Yb2IrGe2 (C2/m): theory against experiment

Volume. Calculations give 20.59 Å³/atom with r2SCAN meta-GGA. Measurements give 19.61 Å³/atom (diffraction).